{"compound": "AlCdCrF6", "space_group": "No. 149", "method": "r²SCAN+rVV10", "remark": "doubtful: it relaxed to a cell whose proportions differ from the given one's by over 8%", "magnetic moment [μB per atom]": 0.33}
{"compound": "ordered Mg0.5Zn0.5O", "space_group": "No. 160", "method": "evGW0@r²SCAN", "theoretical smallest direct gap [eV]": 4.078, "experiment": "Mg0.5Zn0.5O (alloy, P63mc): band gap = 4.5 eV (film)"}